When Co<sub>5</sub>NiSe<sub>8</sub> (F-43m) (cell parameters taken from Co<sub>5</sub>NiS<sub>8</sub>) is calculated with HSE06, the computed E<sub>gap</sub> is 0.0 eV.

We ran r²SCAN on In2Ga2N3As (P3m1) and found that its computed E<sub>gap</sub> is 0.0 eV.

When Co<sub>2</sub>Cu<sub>2</sub>Ni<sub>3</sub> (Cm) is calculated with HSE06 (remark: doubtful: the cell isn't fully relaxed), the computed E<sub>gap</sub> is 0.0 eV.

When orthorhombic antiperovskite Ca<sub>3</sub>SiO (Pnma) (at 1.5 GPa) is calculated with r²SCAN, the computed E<sub>gap</sub> is 0.3 eV. In experiments on Ca3SiO (Pnma) at ambient pressure, the band gap is 0.87 eV (powder, diffuse reflectance).

When Bi<sub>2</sub>YS<sub>4</sub>Cl (C2/m) (at 1.5 GPa) is calculated with WC, the computed E<sub>gap</sub> is 1.6 eV.

When RhAlCu<sub>2</sub> (Pmm2) is calculated with HSE06, the computed E<sub>gap</sub> is 0.0 eV.

We ran DD-PBE0 on LaBiIn<sub>2</sub>O<sub>6</sub> (Pmn2<sub>1</sub>) (+1% (010) biaxial strain) and found that its computed E<sub>gap</sub> is 4.2 eV.

When Ni (R-3m) is calculated with PBEsol+DMFT, the computed E<sub>gap</sub> is 0.0 eV. In experiments on Ni (Fm-3m), the band gap is 0 eV (a metal, no gap).

We ran HSE12s on ZnSbAs (P213) (at 1 GPa) and found that its computed E<sub>gap</sub> is 0.0 eV.

When GaAlBAs<sub>3</sub> (Cm) is calculated with GW (G₀W₀@r²SCAN), the computed E<sub>gap</sub> is 1.4 eV.

When BaAgF<sub>6</sub> (C2/m) is calculated with OFR2, the computed E<sub>gap</sub> is 0.0 eV.

We ran r²SCAN+D3(BJ) on C4H20B4Cl2P2O6 (P-1) and found that its computed E<sub>gap</sub> is 4.1 eV.

When Sr<sub>2</sub>PdLiAs<sub>2</sub> (P-6m2) (uniaxial strain ε = -0.5% along [010]) is calculated with PBEsol, the computed E<sub>gap</sub> is 0.0 eV.

We ran HSE06 on Mo<sub>3</sub>B<sub>2</sub> (P4/mbm) and found that its computed E<sub>gap</sub> is 0.0 eV.

We ran HSE06+D3 on AgAuAl<sub>2</sub>O<sub>4</sub> (C2) (remark: doubtful: it relaxed to a cell whose proportions differ from the given one's by over 8%) and found that its computed E<sub>gap</sub> is 3.1 eV.

When PdAgSn (P4/nmm) is calculated with LDA, the computed E<sub>gap</sub> is 0.0 eV.

When chalcopyrite CdSiAs<sub>2</sub> (-0.75% (100) biaxial strain) is calculated with r²SCAN, the computed E<sub>gap</sub> is 1.1 eV. Experimentally, unstrained CdSiAs2 (chalcopyrite, I-42d) has a band gap of 1.55 eV (298 K, direct).

When Cd<sub>4</sub>Pd<sub>2</sub>GaAl (P-6m2) (+2.4% biaxial (0001) strain at constant perpendicular cell length) is calculated with HSE06, the computed E<sub>gap</sub> is 0.0 eV.

When Sc<sub>4</sub>GaSeS<sub>2</sub> (P2/m) is calculated with HSE06, the computed E<sub>gap</sub> is 0.0 eV.

When BeCdHgSe3 (P3m1) (on the lattice of BeCdHgS3) is calculated with HSE06, the computed E<sub>gap</sub> is 1.5 eV.

When Rb<sub>4</sub>HfS<sub>4</sub> (I-42m) (at 4 GPa) is calculated with optB88-vdW, the computed E<sub>gap</sub> is 2.7 eV.

We ran HSE06+D3 on C<sub>2</sub>BrNO (P-1) (cell parameters taken from C<sub>2</sub>ClNO) and found that its computed E<sub>gap</sub> is 4.3 eV.

We ran HSE06 on BaNiPb<sub>2</sub> (Cmcm) (uniaxial strain ε = -0.5% along [100]) and found that its computed E<sub>gap</sub> is 0.0 eV.

When LaCoGe (P4/nmm) (spins antiparallel between neighbouring (001) planes) is calculated with r²SCAN (remark: doubtful: it relaxed to a cell whose proportions differ from the given one's by over 8%), the computed E<sub>gap</sub> is 0.0 eV.